{"formula": "CsPaBr4", "sg": "C2/m, #12", "xc": "r2SCAN+rVV10 shifted to the HSE06 gap", "refractive index at 589 nm for light polarized at 25° to a": 1.99, "refractive index n_b at 589 nm": 2.00, "refractive index (589 nm, 10° from c)": 2.01}
{"formula": "ZrPd2", "sg": "I4/mmm, #139", "xc": "r²SCAN", "bulk modulus K [GPa]": 162}
{"formula": "TaVB2", "sg": "Amm2, #38", "xc": "r²SCAN", "real part of the dielectric constant at a wavelength of 633 nm": -0.80, "Im(ε) at 633 nm": 20}
{"formula": "BaYPd2In4", "sg": "Amm2", "xc": "r²SCAN", "bare conduction-electron plasma energy E_p [eV]": 3.24, "minimum unscreened ħω_p over polarizations [eV]": 3.04, "lowest volume plasmon energy E_p [eV]": 11.37, "solar energy absorption of an opaque layer [%]": 42, "daylight transmission at 10 nm thickness [%]": 22, "hyperbolic bandwidth [eV]": 0.00}
{"formula": "CaZn2Ga2", "sg": "I4/mmm, #139", "xc": "r²SCAN", "bare conduction-electron plasma energy E_p [eV]": 7.03, "minimum unscreened ħω_p over polarizations [eV]": 6.37, "lowest volume plasmon energy E_p [eV]": 13.10, "plasmonic quality factor −ε_1/ε_2 at 633 nm": 0.77, "solar energy absorption of an opaque layer [%]": 33, "daylight transmission at 10 nm thickness [%]": 28}
{"formula": "Cu(NH3)Cl", "sg": "I2_13, #199", "xc": "r2SCAN+rVV10", "electron occupation of the 3d subshell per copper atom": 9.7, "mean energy of the filled copper 3d states measured from the valence band edge [eV]": -1.68, "electron occupation of the 2p subshell per nitrogen atom": 4.4, "mean energy of the filled nitrogen 2p states measured from the valence band edge [eV]": -7.48, "electron occupation of the 1s subshell per hydrogen atom": 0.5, "mean energy of the filled hydrogen 1s states measured from the valence band edge [eV]": -8.56}
{"formula": "Cs2RbTaTe4", "sg": "I-42m", "xc": "r2SCAN+rVV10", "in-plane (ab) hole effective mass [m0]": 1.1, "hole effective mass along the c axis [m0]": 1.3}
{"formula": "BaCaBiBr", "sg": "R-3m, #166", "xc": "r2SCAN shifted to the HSE06 gap + SOC", "static refractive index n(0)": 2.46, "high-frequency dielectric constant": 6.05, "index of refraction at 589 nm": 2.97, "long-wavelength refractive-index anisotropy": 0.042, "birefringence at 589 nm": 0.219, "direct-transition absorption onset at α = 1 × 10⁴ cm⁻¹ [eV]": 2.20}
{"formula": "Tl3Fe2S4", "sg": "Pnma, #62", "xc": "r²SCAN", "distance to the convex hull [meV per atom]": 0.0, "energy of cohesion [eV/atom]": 3.60, "volumetric mass density [g cm⁻³]": 6.26, "DFT+SOC formation energy [eV/atom]": -0.507}
{"formula": "ZnVCl4", "sg": "P2/m", "xc": "r2SCAN+U+rVV10 shifted to the HSE06 gap", "direct-transition absorption onset at α = 1 × 10⁴ cm⁻¹ [eV]": 4.22, "calculated absorption edge offset above E_g [eV]": 0.35, "direct-transition absorption onset at α = 10 × 10⁴ cm⁻¹ [eV]": 4.66, "α at 589 nm (direct transitions only) [per μm]": 0.00, "photovoltaic efficiency limit of a 0.5 μm film from direct optical transitions [%]": 0.0}
{"formula": "AgBiSnTe3", "sg": "P2_1/m, #11", "xc": "r2SCAN+rVV10", "electron effective mass in a direction tilted 5 degrees from the a axis [m0]": 0.19, "effective mass of electrons along the crystallographic b axis [m0]": 0.22, "electron m* at 5° relative to the a–b plane normal [m0]": 1.1}
{"formula": "UPtSn", "sg": "P-62m, #189", "xc": "r²SCAN", "volume per atom [Å³/atom]": 23, "experimental value": "UPtSn (F-43m): volume = 24.14 Å³/atom (diffraction)"}
{"formula": "Rb2PbNpS4", "sg": "P2/m, #10", "xc": "r2SCAN+rVV10", "enthalpy of formation [eV/atom]": -1.5}
{"formula": "Rb3Mg2PuCl9", "sg": "P-3m1, #164", "xc": "r2SCAN+rVV10", "on-site magnetic moment m_Pu [μ_B]": 5.39}
{"formula": "GaGeTe", "sg": "R-3m, #166", "xc": "r2SCAN+rVV10 shifted to the HSE06 gap", "ordinary index n_o at 589 nm (E ⊥ c)": 3.71, "index of refraction for c-polarized light (589 nm)": 3.73}
{"formula": "ScZrAuZn", "sg": "Pmm2, #25", "xc": "r²SCAN", "N(E_F) [per eV per atom]": 0.54}
{"formula": "Sn4AsTe3", "sg": "P4/mmm, #123", "xc": "r2SCAN+rVV10", "E_F-referenced center of mass of the occupied As 4p partial DOS [eV]": -2.55, "electron occupation of the 5s subshell per tellurium atom": 1.8, "E_F-referenced center of mass of the occupied Te 5s partial DOS [eV]": -11.48, "electron occupation of the 5p subshell per tellurium atom": 4.3, "E_F-referenced center of mass of the occupied Te 5p partial DOS [eV]": -3.08}
{"formula": "Ni2SbSe2", "sg": "P6_3/mmc, #194", "xc": "r2SCAN+rVV10", "calculated band-gap energy (incl. SOC) [eV]": 0.00}
{"formula": "Mg4Rh3Pt", "sg": "I4/mmm, #139", "xc": "r²SCAN", "bare conduction-electron plasma energy E_p [eV]": 6.48, "minimum unscreened ħω_p over polarizations [eV]": 6.19, "lowest volume plasmon energy E_p [eV]": 15.25, "plasmonic quality factor −ε_1/ε_2 at 633 nm": 0.54, "solar energy absorption of an opaque layer [%]": 32, "daylight transmission at 10 nm thickness [%]": 31}
{"formula": "LaBiSb", "sg": "Cmce, #64", "xc": "r2SCAN+rVV10", "⟨q_Bader⟩(La) [e]": 1.51, "⟨q_Bader⟩(Bi) [e]": -0.48, "⟨q_Bader⟩(Sb) [e]": -1.03}
{"formula": "Gd(NO3)(OH)2", "sg": "P2_1, #4", "xc": "HSE", "calculated smallest direct band-gap energy E_g,dir [eV]": 5.60}
{"formula": "LuOs2Si2", "sg": "I4/mmm", "xc": "r²SCAN", "electron occupation of the 5d subshell per lutetium atom": 2.1, "E_F-referenced center of mass of the occupied Lu 5d partial DOS [eV]": -3.17, "electron occupation of the 4f subshell per lutetium atom": 14, "E_F-referenced center of mass of the occupied Lu 4f partial DOS [eV]": -4.89, "electron occupation of the 5d subshell per osmium atom": 7.3, "E_F-referenced center of mass of the occupied Os 5d partial DOS [eV]": -2.75}
{"formula": "Hf3Ni7Si4", "sg": "C2/m, #12", "xc": "r²SCAN", "N(E_F) [per eV per atom]": 0.62}
{"formula": "TiRhPtCu", "sg": "Pmmm", "xc": "r²SCAN", "reflectivity at 450 nm [%]": 69, "reflectivity at 550 nm [%]": 67, "reflectivity at 633 nm [%]": 64, "reflectivity at 650 nm [%]": 63}